{"compound": "rhombohedral Al₃GaMg₂O₈", "space_group": "R3̄m, No. 166", "system": "neutral V_O defect (next to 3 Al and 1 Mg), 28-atom host supercell, chemical potentials taken from the elemental phases", "method": "r2SCAN", "formation energy [eV]": 7.26}
{"compound": "monoclinic GeS₈SiSn₂", "space_group": "C2, No. 5", "method": "PET-OMat-S (machine-learned potential)", "VRH shear modulus G [GPa]": 13.07, "VRH-averaged elastic modulus E [GPa]": 30.38, "Γ-point frequency of the computational cell's topmost phonon branch [1/cm]": 539.6, "mixing energy relative to SiGe₃S₈ and Sn₃SiS₈ in the C2 structure [meV per atom]": -6.788, "ν (Hill average)": 0.162, "longitudinal acoustic velocity (polycrystalline average) [km s⁻¹]": 3.261}
{"compound": "vacancy-ordered double perovskite Cs2SnCl6", "space_group": "Fm-3m", "system": "(110) surface, 14.6 Å film", "method": "HSE06@PBE", "calculated bandgap [eV]": 4.03, "measured": "bulk Cs2SnCl6 (vacancy-ordered double perovskite, Fm-3m): band gap 3.9 eV"}
{"compound": "monoclinic BCsSe₃ (001)", "space_group": "P2₁/c, No. 14", "system": "thickness t = 11.8 Å", "method": "PBE0@PBE", "CBM depth below vacuum [eV]": 2.33}
{"compound": "tetragonal InKS₂ (110)", "space_group": "I4̄2d, No. 122", "system": "thickness t = 7.6 Å", "method": "PBEsol", "calculated bandgap [eV]": 2.12}
{"compound": "GeSi7", "space_group": "Amm2", "system": "Ga substituting for Ge, 1 in 4", "method": "PBEsol", "a-axis length [Å]": 3.848, "b lattice parameter [Å]": 7.753, "c-axis lattice parameter [Å]": 10.98, "average bond length at the dopant site (4 nearest neighbors) [Å]": 2.410, "lattice volume change on a per-atom basis [%]": 0.172}
{"compound": "rhombohedral In₂MgN₂ (112̄0)", "space_group": "R3̄m, No. 166", "system": "thickness t = 10.0 Å", "method": "PBE", "remark": "doubtful", "workfunction [eV]": 4.15}
{"compound": "zinc-blende NbN", "space_group": "F-43m", "system": "(110) surface, 11.8 Å film", "method": "PBE", "workfunction [eV]": 4.27, "measured": "NbN (phase not stated): work function 3.92 eV"}
{"compound": "rock salt zirconium nitride", "method": "AM05", "D(E) averaged from about 0.2 eV below to about 0.2 eV above EF [states/eV per atom]": 0.322, "mean carrier speed at the Fermi energy [10⁵ m/s]": 10.54}
{"compound": "triclinic Pt₃S₂Se₂Te₂", "space_group": "P1, No. 1", "method": "PBEsol", "mean separation ⟨d⟩ between tellurium and its 3 closest neighbors [Å]": 2.629}
{"compound": "orthorhombic silica (100)", "space_group": "Pna2₁, No. 33", "system": "thickness t = 10.2 Å", "method": "RPBE", "ionization energy [eV]": 6.78, "measured": "SiO2 (amorphous): ionisation energy 9.4 eV"}
{"compound": "2H-germanium (112̄0)", "system": "hydrogen-terminated film, 6.0 Å thick", "method": "PBEsol", "ionization energy [eV]": 4.96}
{"compound": "Zr2S3Se", "system": "sheet", "method": "r2SCAN", "electron effective mass m* [m0]": 0.45}
{"compound": "ScGa2AlO6", "space_group": "R3", "method": "PBE+rVV10L", "remark": "doubtful: it includes the strain energy of another functional's geometry", "formation energy per atom [eV/atom]": -2.60}
{"compound": "tetragonal AsNa₂SbZn₂", "space_group": "P4mm, No. 99", "method": "revPBE", "remark": "doubtful", "D(E) averaged from about 0.4 eV below to about 0.4 eV above EF [states/eV per atom]": 0.037}
{"compound": "InCu3O2", "space_group": "R-3m", "method": "PBEsol", "remark": "without LO-TO splitting", "maximum zone-center phonon frequency (no LO-TO splitting) [1/cm]": 610}
{"compound": "In4GaAs5", "space_group": "Cm", "method": "LDA", "calculated bandgap [eV]": 0.00, "measured": "In0.8Ga0.2As (alloy, zinc blende, F-43m): band gap 0.52 eV (film, 300 K, photoluminescence)"}
{"compound": "Ni2GeSi", "space_group": "Pmn21", "method": "SevenNet-0 (machine-learned potential)", "VRH shear modulus G [GPa]": 31.22, "VRH-averaged elastic modulus E [GPa]": 87.53}
{"compound": "α-yttrium trialuminide", "method": "PBEsol", "formation energy per atom [eV/atom]": -0.46, "measured": "formation enthalpy -186 kJ/mol (give or take 0.019, at 298 K, by high-temperature Calvet calorimetry)"}
{"compound": "monoclinic ordered Ge₁.₅Si₁.₅N₄", "space_group": "Pm, No. 6", "method": "PBE", "mean separation ⟨d⟩ between silicon and its 4 closest neighbors [Å]": 1.759}
{"compound": "3R-gallium selenide", "system": "(0001) biaxial strain, ε∥ = -1%", "method": "PBE+D3(BJ)", "calculated largest gap near EF [eV]": 1.028, "calculated electronic gap between occupied and empty levels [eV]": 1.028, "measured": "unstrained GaSe (R3m): band gap 2.1 eV (Photoluminescence)"}
{"compound": "monoclinic ordered Cd₀.₂Mg₀.₈O", "space_group": "Cm, No. 8", "method": "SevenNet-0 (machine-learned potential)", "VRH shear modulus G [GPa]": 40.17, "VRH-averaged elastic modulus E [GPa]": 107.2, "Γ-point frequency of the computational cell's topmost phonon branch [1/cm]": 554.6}
{"compound": "In6Te3Se2S", "system": "sheet", "method": "WC", "remark": "doubtful: it includes the strain energy of another functional's geometry", "enthalpy of mixing from the two-dimensional end members In₂TeSe and In₂TeS of the same structure type [meV per atom]": 2.061}
{"compound": "Ge3Sn3N8", "space_group": "P-6", "method": "rev-vdW-DF2", "formation energy per atom [eV/atom]": 0.20}
{"compound": "tetragonal lanthanum nickel borocarbide (100)", "space_group": "I4/mmm, No. 139", "system": "thickness t = 5.7 Å", "method": "PBE", "D(E) averaged from about 0.2 eV below to about 0.2 eV above EF [states/eV per atom]": 0.545}
{"compound": "tetragonal GeHfO₈SnZr", "space_group": "I4̄, No. 82", "system": "Al_Sn defect, 1 out of 4", "method": "AM05", "total magnetic moment per cell [μB]": 0.999, "largest local spin magnetic moment μ_spin [μB]": 0.095}
{"compound": "monoclinic AgBiO₂ (010)", "space_group": "C2/m, No. 12", "system": "thickness t = 7.1 Å", "method": "LDA", "ionization energy [eV]": 5.17}
{"compound": "cubic CdGe₂HgV₁₂", "space_group": "Fm3̄, No. 202", "method": "PBE", "formation energy per atom [eV/atom]": -0.08}
{"compound": "wurtzite BP", "space_group": "P63mc", "system": "(10-10) surface, 5.5 Å film", "method": "HSE06@PBE", "calculated bandgap [eV]": 1.74, "measured": "bulk BP (F-43m): band gap 2.0 eV (300 K)"}
{"compound": "orthorhombic copper diselenide (100)", "space_group": "Pnnm, No. 58", "system": "thickness t = 10.1 Å", "method": "PBE", "D(E) averaged from about 0.2 eV below to about 0.2 eV above EF [states/eV per atom]": 0.618}
{"compound": "orthorhombic LiNb₂O₅ (010)", "space_group": "Pmmn, No. 59", "system": "thickness t = 12.1 Å", "method": "PBEsol", "D(E) averaged from about 0.2 eV below to about 0.2 eV above EF [states/eV per atom]": 0.219}
{"compound": "cubic Mo₄TaY", "space_group": "F4̄3m, No. 216", "method": "LDA", "D(E) averaged from about 0.4 eV below to about 0.4 eV above EF [states/eV per atom]": 0.629}